First-principles data

When Y3InN4 in R-3m (+2.4% biaxial strain in the (0001) plane) is calculated with PET-OMat-S+D3(BJ) (machine-learned potential), the V/N is 14.4 A^3/atom.

We ran PBE+D3(BJ) on Cu2ZnSnO4 in P4mm (at 3 GPa) and found that its V/N is 12.6 A^3/atom.

We ran SevenNet-l3i5 (machine-learned potential) on AlB2N2P in Imm2 (-1.2% biaxial strain in the (001) plane) and found that its V/N is 13.4 A^3/atom.

When RuMo$_{2}$N$_{3}$ in #187 is calculated with PET-OMat-S (machine-learned potential), the V/N is 10.3 A^3/atom.

In experiments on Cu3Sn (Cmcm) at ambient pressure, the volume is 14.29 Å³/atom (293 K, diffraction). When gamma-Cu3Sn in Fm-3m (at 3 GPa) is calculated with DFT-PBE, the V/N is 14.3 A^3/atom.

When GaLiSSe in #24 is calculated with SevenNet-0 (machine-learned potential), the V/N is 22.3 A^3/atom.

As measured, MgO (Fm-3m) has a volume of 9.33 Å³/atom (298 K, diffraction). When magnesium monoxide in #216 is calculated with SevenNet-0 (machine-learned potential), the V/N is 12.3 A^3/atom.

When BN (F-43m) is measured, the volume is 5.91 Å³/atom (diffraction). We ran MACE-MPA-0 (machine-learned potential) on w-boron nitride in #186 and found that its V/N is 5.9 A^3/atom.

We ran PBE+D3(BJ) on Bi$_{2}$MnSe$_{2}$Te$_{2}$ in #160 ((0001) plane strained biaxially by -1%) and found that its V/N is 27.6 A^3/atom.

We ran DFT-PBE on CeFeCoP2 in I-4m2 and found that its V/N is 15.0 A^3/atom.

We ran DFT (LDA) on NbTi3Si2Ge2 in Pmmm (-1% uniaxial strain along [001]) and found that its V/N is 14.9 A^3/atom.

We ran PET-OMAD-S+D3(BJ) (machine-learned potential) on Ga$_{4}$Se$_{3}$S in #156 and found that its V/N is 22.2 A^3/atom.

As measured, CoSe (P63/mmc) has a volume of 15.12 Å³/atom (diffraction). When cobalt monoselenide in #194 is calculated with revPBE, the V/N is 14.9 A^3/atom.

When SiGe in #4 is calculated with DFT (LDA), the V/N is 18.8 A^3/atom.

When LiTaO3 (R3c) is measured, the volume is 10.57 Å³/atom (293 K, diffraction). When LiTaO3 in R-3c is calculated with PET-MAD-S 1.6 (machine-learned potential), the V/N is 10.6 A^3/atom.

Measurements on unstrained WSe2 (P63/mmc) find a volume of 20.15 Å³/atom (diffraction). We ran DFT (LDA) on 2H-tungsten(IV) selenide in #194 ((0001) plane strained biaxially by +3.6%) and found that its V/N is 20.6 A^3/atom.

When HgCdSeTe in #160 ((0001) plane strained biaxially by +2%) is calculated with Stillinger-Weber (force field), the V/N is 31.4 A^3/atom.

When niobium monophosphide in #109 is calculated with MS2, the V/N is 15.8 A^3/atom.

We ran DFT-PBEsol on Ta$_{3}$C$_{2}$Si in #194 ((0001) plane strained biaxially by -1.5%) and found that its V/N is 12.5 A^3/atom.

When In3Al3Sb3PAs2 in Cm is calculated with DFT-PBE, the V/N is 29.2 A^3/atom.

When phosphorus(III) chloride in #148 (1 GPa) is calculated with DFT (LDA) (remark: doubtful: it relaxed to a cell whose proportions differ from the given one's by over 8%), the V/N is 23.5 A^3/atom.

We ran DFT-PBEsol on In$_{4}$P$_{2}$BiSb in #8 and found that its V/N is 30.6 A^3/atom.

We ran GFN1-xTB (tight binding) on Si$_{2}$CGe in #156 (-1.5% [0001] uniaxial strain) and found that its V/N is 16.4 A^3/atom.

We ran DFT-PBE on Bi$_{4}$Au$_{2}$YLu in #99 and found that its V/N is 26.3 A^3/atom.